DFT results

## thallium terbium holmium sulfide Tl3Tb2HoS6 (space group C2/m)
r2SCAN+rVV10 results
volume: 25.7 Å³/atom

## Mg7IrPt2 intermetallic (space group P3m1)
r2SCAN meta-GGA results
volume: 18.9 Å³/atom

## Ca2AgGa5 intermetallic (space group Cmcm)
r2SCAN meta-GGA results
volume: 20.5 Å³/atom

## CoRh5Ir4 (space group P4/mmm)
r2SCAN meta-GGA results
volume: 13.7 Å³/atom

## Sr2CaSn2 intermetallic (space group C2/m)
r2SCAN meta-GGA results
volume: 35.7 Å³/atom

## ScZrRuCu intermetallic (space group P4mm)
r2SCAN meta-GGA results
volume: 17.1 Å³/atom

## strontium rhodium palladium germanide Sr2Rh3PdGe4 (space group P-4m2)
r2SCAN meta-GGA results
volume: 19.0 Å³/atom

## C12H12CdO6 (space group C2/c)
r2SCAN+rVV10 results
volume: 9.4 Å³/atom

## SrCaZn intermetallic (space group I4mm)
r2SCAN meta-GGA results
volume: 33.6 Å³/atom

## LiSrPd intermetallic (space group P4/nmm)
r2SCAN meta-GGA results
volume: 23.7 Å³/atom

## HgIn intermetallic (space group R-3m)
r2SCAN meta-GGA results
volume: 25.8 Å³/atom
observed: volume 24.12 Å³/atom (diffraction)

## Y3NiIn3Sn2 intermetallic (space group P-62m)
r2SCAN meta-GGA results
volume: 23.8 Å³/atom

## RuCu3Zn4 intermetallic (space group P4/mmm)
r2SCAN meta-GGA results
volume: 12.7 Å³/atom

## erbium gold fluoride Er2Au5F21 (space group P-1)
r2SCAN meta-GGA results
volume: 14.7 Å³/atom
observed: volume 15.01 Å³/atom (diffraction)

## LaAs5 (space group P21/m)
r2SCAN meta-GGA results
volume: 25.0 Å³/atom

## TlLu(SeO4)2 (space group P-3m1)
r2SCAN meta-GGA results
volume: 18.0 Å³/atom

## VBr3F6 (space group P-1)
r2SCAN+rVV10 results
volume: 18.8 Å³/atom

## Ba2InBiSb (space group P21/m)
r2SCAN+rVV10 results
volume: 39.2 Å³/atom

## calcium cerium neptunium nitride Ca3Ce2NpN6 (space group C2/m)
r2SCAN meta-GGA results
volume: 15.6 Å³/atom

## tantalum molybdenum silicide Ta2MoSi2 (space group P4/mbm)
r2SCAN meta-GGA results
volume: 15.2 Å³/atom

## CuAl(SO4)2Cl·14H2O (space group P-1)
r2SCAN+rVV10 results
volume: 9.1 Å³/atom
observed: volume 9.32 Å³/atom (diffraction)

## ordered In0.875Al0.125Sb (space group F-43m)
r2SCAN+rVV10 results
volume: 33.9 Å³/atom

## strontium cadmium bismuth iodide SrCdBiI (space group R-3m)
r2SCAN+rVV10 results
volume: 37.1 Å³/atom

## sodium strontium titanium fluoride NaSrTiF6 (space group P212121)
r2SCAN+U results
volume: 14.8 Å³/atom